At the PBEsol level, LaAu$_{2}$ in Imma, no. 74 shows a volume of 23 Å³/atom.
According to HSE06, BaAu$_{2}$SnSe$_{2}$S$_{2}$ in C2, no. 5 has a volume of 29 Å³/atom.
According to r²SCAN+rVV10, Co$_{2}$MgAl in I4/mmm, no. 139 has a volume of 12 Å³/atom.
Measurements on K2GeF6 (P-3m1) find a volume of 14.13 Å³/atom (diffraction). At the r²SCAN+D3(BJ) level, K$_{2}$GeF$_{6}$ (potassium hexafluorogermanate) in Fm$\bar{3}$m, no. 225 shows a volume of 15 Å³/atom.
At the r2SCAN level, Mn5Co2 in C2/c shows a volume of 10 Å³/atom.
At the PBEsol level, Sc$_{2}$S$_{3}$ (scandium(III) sulfide) in Fddd, no. 70 shows a volume of 21 Å³/atom.
According to r2SCAN, CdHg3Sn2Si2P8 in C2 has a volume of 23 Å³/atom.
According to r2SCAN, BaPtAuBiSb in P2$_{1}$/m, no. 11 has a volume of 26 Å³/atom.
At the PBEsol level, CaPtSn in P$\bar{6}$2m, no. 189 shows a volume of 22 Å³/atom.
At the PET-OMAD-S (machine-learned potential) level, Rb$_{2}$AgCl$_{7}$ in C2/m, no. 12 shows a volume of 29 Å³/atom.
According to PET-OMat-S (machine-learned potential), Al5P4Sb in C2/m has a volume of 18 Å³/atom.
According to MACE-MPA-0 (machine-learned potential), Sn4S7O in R3m has a volume of 23 Å³/atom.
At the PET-OMat-S+D3(BJ) (machine-learned potential) level, MgCd2STe2 in Imm2 shows a volume of 30 Å³/atom.
According to SevenNet-0 (machine-learned potential), TiCoNiZn in I$\bar{4}$m2, no. 119 has a volume of 12 Å³/atom.
At the BEEF-vdW level, Sr$_{4}$CaCdN$_{2}$Bi$_{2}$ in P4/mmm, no. 123 shows a volume of 27 Å³/atom.
At the SevenNet-0 (machine-learned potential) level, YAl$_{2}$InN$_{4}$ in C2/m, no. 12 shows a volume of 11 Å³/atom.